ZnKP (P-6m2, No. 187); r²SCAN; calculated energy gap: 1.21 eV
VCu2KSe4 (Ama2, No. 40); r²SCAN; volume per atom: 24.8 A^3/atom; vs lab value: volume 24.37 Å³/atom (293 K, diffraction)
Sr2CaUO6 (C2/m); r²SCAN; calculated minimum direct band gap: 2.49 eV
PrScO3 (Cmcm); HSE06 (remark: 4f levels left out); calculated minimum direct band gap: 3.79 eV; vs lab value: PrScO3 (Pnma): band gap 4.74 eV
Al3TiLu2 (R-3m, No. 166); r²SCAN; elastic shear modulus: 69 GPa; Young's modulus of elasticity: 165 GPa
CoFe2P (I-4, No. 82); r²SCAN; E_f: -0.28 eV per atom
ZnAuLaGe (Cmcm, No. 63), no spin; r²SCAN; E_f: -0.69 eV per atom
Ir6Zr2B (Fm-3m, No. 225); PBE; elastic shear modulus: 142.8 GPa; Young's modulus of elasticity: 365 GPa
MnBeO3 (R-3c, No. 167); PBE; mass per unit volume: 4.42 g/cm^3; E_coh per atom: 5.37 eV per atom
Cu2Eu3P3 (R-3m, No. 166); r²SCAN; E_f: -1.13 eV per atom
VCrLiTe3 (R3c, No. 161); r2SCAN+rVV10; largest atomic magnetic moment: 3.43 μ_B; saturation magnetic polarisation Js: 0.52 T; Fermi-level spin polarization magnitude: 99 %; lowest energy among non-FM spin configurations, referenced to FM: 50.4 meV per magnetic atom
CsBaAuC4 (I4mm); HSE06; volume per atom: 27.1 A^3/atom
tetragonal TlInTe2 (I4/mcm); r2SCAN+rVV10; mass per unit volume: 7.27 g/cm^3; decomposition energy ΔEd (compound minus competing phases): -82 meV/atom; E_coh per atom: 2.98 eV per atom
Pb2Ir9La2B4 (P6/mmm, No. 191); r²SCAN; bulk elastic modulus: 173 GPa
SbBO2F2 (P4bm); r2SCAN+D4; E_f: -2.20 eV per atom
Y2SrS4 (Pnma, No. 62); r2SCANh; net magnetization: 0.00 Bohr magnetons per atom
Ta4Sr5O15 (P-3c1, No. 165); r2SCANh; calculated energy gap: 4.80 eV; vs lab value: Ta4Sr5O15 (hexagonal, P-3m1): band gap 4.75 eV (powder)
W3TeSe5 (Cmc21); r2SCAN+rVV10; net magnetization: 0.00 Bohr magnetons per atom
RuNaTeO6 (P2/c, No. 13); r2SCAN+rVV10; E_coh per atom: 4.32 eV per atom
LuYV2O8 (I-4m2); HSE06; calculated minimum direct band gap: 4.49 eV
PbSmRb (Pnma, No. 62); r²SCAN; volume per atom: 38.9 A^3/atom
Sb6O13 (C2, No. 5); r²SCAN; calculated minimum direct band gap: 2.40 eV
Mg3TeSeS (Cc, No. 9); r2SCAN+rVV10; volume per atom: 26.9 A^3/atom
Al3Pt2RuTh3 (P-62m, No. 189); r²SCAN; E_f: -1.01 eV per atom
AuMnTe4 (P2/m, No. 10); r²SCAN; mass per unit volume: 7.30 g/cm^3; decomposition energy ΔEd (compound minus competing phases): 7 meV/atom; E_coh per atom: 2.86 eV per atom; total density of states (TDOS) at EF: 0.29 per eV per atom
BiCs4SbCl12 (R-3m, No. 166); HSE06; calculated minimum direct band gap: 1.37 eV
FeGa2Se4 (P-42m); r²SCAN; largest atomic magnetic moment: 3.31 μ_B; saturation magnetic polarisation Js: 0.00 T; lowest energy among non-FM spin configurations, referenced to FM: -24 meV per magnetic atom
Ca2BiO2(AsO4) (Cmc21); a switching path (energies and Berry phases in r2SCAN); theoretical polarization switching field: 64.4 MV/cm
GaLu3O6 (Cmc21, No. 36); r²SCAN; mass per unit volume: 9.17 g/cm^3; decomposition energy ΔEd (compound minus competing phases): 15 meV/atom; E_coh per atom: 6.70 eV per atom
MnLu2S4 (Fd-3m, No. 227); r²SCAN; net magnetization: 0.00 Bohr magnetons per atom
rocksalt BeO; HSE06; calculated minimum direct band gap: 10.64 eV; vs lab value: BeO (P63mc): band gap 10.4 eV
Ga4Ti5 (P63/mcm, No. 193); r²SCAN; volume per atom: 16.0 A^3/atom; vs lab value: volume 16.21 Å³/atom (diffraction)